rhombohedral ScGaAl$_2$O$_6$ (R3) by r²SCAN -> ΔH$_f$ -3.14 eV per atom
CoAgCu2 (Pmm2) by r²SCAN -> total magnetic moment per atom 0.42 Bohr magnetons per atom
BaTiO3 (Amm2), +4.5% uniaxial strain along [100], other dimensions held by GLLB-SC (remark: doubtful) -> hole effective mass m$_h$* harmonically averaged over directions 1.507 m_0
TaW2Mo2C5 (P-6m2), P-6m2 order with 7% unlike pairs by PET-MAD-S 1.6 (machine-learned potential) -> ΔH$_f$ -0.25 eV per atom
ZnC2Se2 (Pc), -2.4% biaxial strain in the (010) plane by GGA-PBEsol -> unit-cell edge length a 5.105 angstrom, unit-cell edge length b 4.480 angstrom, lattice parameter c 6.677 angstrom, D$_{calc}$ 5.630 g cm⁻³, mean nearest-neighbour distance 1.815 angstrom, d$_{min}$(Zn–first shell) 2.137 angstrom
tetragonal tungsten triselenide (P4/mbm), biaxially strained by +1.5% in the (001) plane, cell otherwise fixed by GFN1-xTB (tight binding) (remark: doubtful: it relaxed to a cell whose proportions differ from the given one's by over 8%) -> strain energy per atom 1.061 meV atom⁻¹, mean biaxial stress (tension positive) 0.329 GPa
orthorhombic MgTiGeO$_5$ (Amm2), -1.2% (010) biaxial strain by rigid-ion Morse (force field) -> strain energy per atom 2.220 meV atom⁻¹, mean biaxial stress (tension positive) -2.682 GPa
monoclinic InGa$_2$AlAs$_4$ (Cm), uniaxially strained by -1.5% along [001] by DFT-LDA -> CBM effective mass 0.04 m_0
hexagonal InBNAs (P-6m2) by vdW-DF-cx -> volume 18.0 Å³ per atom
tetragonal InBSb$_2$ (P-4m2) by revPBE (remark: doubtful: it includes the strain energy of another functional's geometry) -> ΔH$_f$ 0.36 eV per atom
trigonal Pt$_2$NiCuAl$_5$ (P3m1), uniaxially strained by +1.5% along [0001] by revTPSS -> near-Fermi-level density of states (DOS, window half-width ≈ 0.2 eV) 0.448 states/eV per atom, uniaxial stress (tension positive) 1.324 GPa
TiSSe, isolated sheet by HSEsol -> calculated energy band gap 1.22 eV
monoclinic silicon dioxide (C2), -1% (001) biaxial strain by GGA-PBE -> longest center-to-vertex distance in the O coordination polyhedron 1.649 angstrom, perpendicular strain ε$_⊥$ along the (001) normal 0.765 %
H2NiO2 (P-3m1), started as C2/m by r2SCAN+rVV10 -> volume 7.4 Å³ per atom [measured: volume = 7.80 Å³/atom (293 K, diffraction)]
cubic CuPdNiSn (F-43m) by DFT-LDA -> near-Fermi-level density of states (DOS, window half-width ≈ 0.2 eV) 0.498 states/eV per atom, average v$_F$ 7.013 10⁵ m/s
NbSi7C8 (P3m1) by GGA-PBE -> near-Fermi-level density of states (DOS, window half-width ≈ 0.4 eV) 0.130 states/eV per atom
monoclinic GeSnO$_4$ (P2$_1$/c) by r²SCAN -> volume 10.6 Å³ per atom
rhombohedral Li$_2$TaNbS$_6$ (R3) by DFT-LDA (remark: doubtful: it includes the strain energy of another functional's geometry) -> ΔH$_f$ -1.05 eV per atom
Sr2ZrRuO6 (P4/mbm) by MACE-MPA-0 (machine-learned potential) -> Γ-point frequency of the computational cell's topmost phonon branch 786.6 1/cm, relative energy vs. I4/m ordering 8.143 meV atom⁻¹
tetragonal HfWC$_2$ (P4/mmm), in the HfTiC$_2$ lattice by GGA-PBE -> mean nearest-neighbour distance 2.250 angstrom, average W-site bond length (6 nearest neighbors) 2.255 angstrom
trigonal BAlAsBi (P3m1), in the BAlAsSb lattice by PBE0 -> calculated smallest valence-to-conduction band gap at the same k-point 1.506 eV
Ga (Cmce), +2% uniaxial strain along [010], other dimensions held by GGA-PBEsol -> near-Fermi-level density of states (DOS, window half-width ≈ 0.2 eV) 0.214 states/eV per atom, average v$_F$ 8.012 10⁵ m/s, strain energy per atom 2.968 meV atom⁻¹, uniaxial stress (tension positive) 2.449 GPa
Ge4SSe3 (Pmm2) by DFT-LDA (remark: doubtful) -> hole effective mass m$_h$* harmonically averaged over directions 0.104 m_0
orthorhombic SrCa$_3$Zn$_2$N$_4$ (Amm2), biaxially strained by +1.5% in the (001) plane, cell otherwise fixed by r²SCAN -> hole effective mass m$_h$* harmonically averaged over directions 0.821 m_0, strain energy per atom 3.868 meV atom⁻¹, mean biaxial stress (tension positive) 2.491 GPa